First-principles data

| crystal | symmetry | system | measured | method | remark | result |
|---|---|---|---|---|---|---|
| KFeAlH₆ | P312, #149 | - | - | MACE-MPA-0 (machine-learned potential) | - | B0 54 GPa |
| Sr₂CuTeO₆ | I4/m, #87 | - | - | DFT (LDA) | doubtful: it includes the strain energy of another functional's geometry | formation enthalpy -2.2 eV atom⁻¹ |
| Fe3Pt2Pd3 | P-4m2 | +4.5% biaxial strain in the (001) plane, other dimensions held | - | DFT-PBEsol | - | magnetic moment per atom 1.4 μB per atom |
| CrInTe4 | P2/m | -3% uniaxial strain along [010] | - | DFT (r2SCAN) | - | electronic DOS in a window of about ±0.4 eV centered on the Fermi energy 0.413 states/eV per atom; maximum spin magnetic moment on a single atom 2.718 μ_B |
| In₆AlAs₆Sb | R3m, #160 | - | - | SevenNet-l3i5 (machine-learned potential) | - | elastic modulus C44 18.55 GPa; Poisson's ratio (Hill) 0.314; empirically estimated Vickers hardness 3.113 GPa; polycrystalline longitudinal sound velocity 3.848 km/s; transverse elastic wave velocity in the polycrystal 2.002 km/s; elastic-constant Debye temperature TD 215.4 K |
| θ-Al₂Cu | - | -1.2% (100) biaxial strain | unstrained Al2Cu (I4/mcm): volume 14.96 Å³/atom (diffraction) | r2SCAN+D3(BJ) | - | cell volume per atom 14 Å³ per atom |
| CaZr₂Mo | P4/mmm, #123 | - | - | DFT (r2SCAN) | - | formation enthalpy 0.1 eV atom⁻¹ |
| PbSiGe₂ | Pmm2, #25 | same cell size and shape as SnSiGe₂ | - | DFT (r2SCAN) | - | mean nearest-neighbor separation 2.476 Å; average of the 4 shortest interatomic distances from the Pb site 2.624 Å |